HSE06 hybrid DFT gives a v_Ag[0] center (site 1 of 2) in Ag2MnAlS4 (space group I-4) (32-atom cell) (remark: doubtful: the average over energy may be far from the value at the Fermi level itself, and can even change the other way) a density of states within about 0.4 eV of the Fermi level of 0.294 states/eV per atom.
AM05 gives Sr2CaAg2 (space group P4/mbm) a density of states within about 0.4 eV of the Fermi level of 0.644 states/eV per atom.
r2SCAN meta-GGA predicts that Ca2La2Ag8Si7Ge (space group Cm) (middle pair) has a density of states within about 0.4 eV of the Fermi level of 0.267 states/eV per atom and an interaction energy of the pair (negative for attraction) of 0.018 eV.
r2SCAN meta-GGA predicts that CoPdAs6 (space group C2/m) (remark: doubtful) has a density of states within about 0.4 eV of the Fermi level of 0.384 states/eV per atom.
HISS predicts that Mn6Fe6CoNi2 (space group Cm) has a density of states within about 0.4 eV of the Fermi level of 0.246 states/eV per atom, a spin polarisation near the Fermi level of 5.55 % and a largest spin moment on one atom of 3.673 μB.
HSE06+D3(BJ) predicts that a Hf_Ta center (10-fold site) in Ta3S2 (space group I4/mmm) (1 in 15) has a density of states within about 0.4 eV of the Fermi level of 0.349 states/eV per atom.
r2SCAN meta-GGA predicts that Y3InN2 (space group P6_3/mmc) has a density of states within about 0.4 eV of the Fermi level of 0.339 states/eV per atom.
HSE06 hybrid DFT gives a Mg_Ca center (next to 8 Au, 4 Bi and 2 Ca) in Ca2Au3Bi (space group P6/mmm) (25% Mg) (remark: doubtful) a density of states within about 0.4 eV of the Fermi level of 0.272 states/eV per atom.
GGA-PBEsol predicts that Ca2MgPd3Sb4 (space group P-4m2) has a density of states within about 0.4 eV of the Fermi level of 0.357 states/eV per atom.
r2SCAN meta-GGA gives a Cu_Ni center in Mg2Ni3As (space group R-3m) (1 in 12) a density of states within about 0.4 eV of the Fermi level of 0.474 states/eV per atom.
rev-vdW-DF2 predicts that Ta4NbMo2 (space group Cmmm) has a density of states within about 0.4 eV of the Fermi level of 0.919 states/eV per atom.
r2SCAN+SOC predicts that A15 W3Si has a density of states within about 0.4 eV of the Fermi level of 0.421 states/eV per atom.
GGA-PBEsol gives a Si_i[0] center in La2Co2GeSi (space group P4mm) (24-atom cell) a density of states within about 0.4 eV of the Fermi level of 0.762 states/eV per atom, a spin polarisation near the Fermi level of 2.28 %, a net spin moment of the cell of 2.571 μB and a largest spin moment on one atom of 0.569 μB.
AM05 predicts that Ni2Mo3O8 (space group P63mc) (remark: doubtful: a label or description may not fit the structure that was computed) has a density of states within about 0.4 eV of the Fermi level of 0.450 states/eV per atom, a spin polarisation near the Fermi level of -40.83 % and a largest spin moment on one atom of 1.454 μB. Measurements on it find an ordered moment of 1.1 μB (hexagonal, polar honeycomb M2Mo3O8 type, single crystal, for Ni, 2 K, single-crystal neutron diffraction).
r2SCAN meta-GGA predicts that a P_Fe[0] center in Nb4FeP (space group P4/mcc) (24-atom cell) has a density of states within about 0.4 eV of the Fermi level of 0.803 states/eV per atom.
r2SCAN+D3(BJ) gives Sb substituting for Ta (site 3 of 4) in Ta4MoSe10 (space group Cm) (1 in 12) a density of states within about 0.4 eV of the Fermi level of 0.464 states/eV per atom.
HSE06 hybrid DFT predicts that Zr substituting for Ta in TaNbW2 (space group F-43m) (25% Zr) has a density of states within about 0.4 eV of the Fermi level of 0.700 states/eV per atom.
GGA-PBEsol predicts that C38-type MnAlGe has a density of states within about 0.4 eV of the Fermi level of 0.560 states/eV per atom, a spin polarisation near the Fermi level of -41.13 % and a largest spin moment on one atom of 1.757 μB. As measured, MnAlGe (P4/nmm) has an ordered moment of 1.7 μB (Cu2Sb type, for Mn, M(I) site).
HSE06 hybrid DFT predicts that a neutral Si vacancy in CaAu6Si2 (space group P4/mmm) (36-atom cell) has a density of states within about 0.4 eV of the Fermi level of 0.270 states/eV per atom.
r2SCAN+rVV10 predicts that La2Ag2Al3 (space group C2/m) has a density of states within about 0.4 eV of the Fermi level of 0.584 states/eV per atom.
MVS predicts that PtAu3B4 (space group C222) has a density of states within about 0.4 eV of the Fermi level of 0.253 states/eV per atom.
r2SCAN meta-GGA predicts that a v_Zn[0] center in HfRh2Zn (space group P4/mmm) (32-atom cell) has a density of states within about 0.4 eV of the Fermi level of 0.200 states/eV per atom.
HSE06 hybrid DFT predicts that a neutral Au-on-Sc antisite (14-fold site) in MgSc3Au2 (space group P4/mmm) (54-atom cell) has a density of states within about 0.4 eV of the Fermi level of 0.538 states/eV per atom.
vdW-DF-cx gives a Cu_i[0] center in Co2AgCu2Al5 (space group Cm) (30-atom cell) (remark: doubtful: the average over energy may be far from the value at the Fermi level itself, and can even change the other way) a density of states within about 0.4 eV of the Fermi level of 0.393 states/eV per atom.